{"compound": "N6Sc5Y", "space_group": "#164", "system": "oxygen substituting for nitrogen (O_N) (site 3 of 3), 4.17% O substitution", "method": "DFT (PBE)", "lattice constant a [Å]": 3.240, "c [Å]": 15.88, "⟨d⟩ from the doped site to its 6 NNs [Å]": 2.317, "relative change in volume per atom [%]": -0.215}
{"compound": "thorium oxide sulfide", "space_group": "#129", "system": "(100)-oriented surface, thickness t = 5.9 Å", "method": "hybrid DFT (HSE06)", "calculated band-gap energy [eV]": 3.51, "observed": "bulk ThOS (P4/nmm): band gap 2.22 eV (single crystal, single-crystal optical absorption)"}